1. ScAl4N5 [I-4m2], -2.25% uniaxial strain along [100]: DFT-PBEsol (remark: without LO-TO splitting) highest-frequency Γ mode without LO–TO splitting 831 cm-1
2. BaZnGe [P6₃/mmc], +0.8% biaxial strain parallel to (0001): MACE-MPA-0 (machine-learned potential) (remark: without LO-TO splitting) highest-frequency Γ mode without LO–TO splitting 152 cm-1
3. Tl₂Au₄SbBi [Fmmm]: DFT-r2SCAN (remark: doubtful: it includes the strain energy of another functional's geometry) heat of formation 0.0 eV/atom
4. Nb₂MoRu₄Rh [P4/mmm]: MACE-MPA-0 (machine-learned potential) G_VRH 74.76 GPa, E_Hill 203.2 GPa, elastic tensor component C11 304.1 GPa, elastic tensor component C12 185.5 GPa, elastic tensor component C13 213.6 GPa, elastic tensor component C33 337.0 GPa
5. Pt2Si [I4/mmm], -1.2% biaxial strain in the (100) plane: DFT-PBEsol wavenumber of the lowest-lying optical phonon at the Brillouin zone centre (negative if imaginary) 144.9 cm-1
6. MnSnF₆ [P1̄]: PBEsol+SOC (remark: not the ground state) net magnetization 0.6 μB/atom
7. Cs₄AuI₂Cl [P2/m]: DFT-PBEsol heat of formation -1.4 eV/atom
8. Mg₂BeCdS₄ [R3m]: DFT-PBEsol bulk modulus B 64 GPa
9. CaMgZn [I4mm]: DFT-PBEsol resistivity–mean free path product in the basal plane 12.93 10⁻¹⁶ Ω m², (ρλ)_c 11.30 10⁻¹⁶ Ω m²
10. BeZn₃S₄ [P4̄m2]: DFT-r2SCAN atomic volume 18 Å^3/atom
11. 3R-niobium disulphide, under biaxial strain of +1% in the (0001) plane, other dimensions fixed: HSE06+D3(BJ) (remark: without LO-TO splitting) highest-frequency Γ mode without LO–TO splitting 409 cm-1 [measured: unstrained NbS2 (3-layer polytype, R3m): highest zone-centre phonon 450 cm⁻¹ (Raman spectroscopy)]
12. NaInSe2 [P-6m2]: WC atomic volume 26 Å^3/atom [measured: NaInSe2 (R-3m): volume 23.79 Å³/atom (diffraction)]
13. IrPt₂ [Immm]: DFT-HSE06 DOS within ~0.2 eV of E_F 1.049 states/eV per atom, avg. Fermi velocity v_F 4.770 10⁵ m/s
14. ScPtCd [I4mm]: DFT-HSE06 (remark: doubtful: it includes the strain energy of another functional's geometry) heat of formation -0.9 eV/atom
15. Mo2Ga [I4/mmm]: PET-MAD-S 1.6 (machine-learned potential) elastic tensor component C44 77.83 GPa, Poisson's ratio (Voigt–Reuss–Hill average) 0.286, polycrystalline P-wave velocity 5.358 km s⁻¹, transverse wave speed c_T in a polycrystalline solid 2.933 km s⁻¹, Debye characteristic temperature from elastic data 392.6 K
16. Mg₃CdSSeTe₂ [Cm]: PET-MAD-S 1.6 (machine-learned potential) atomic volume 29 Å^3/atom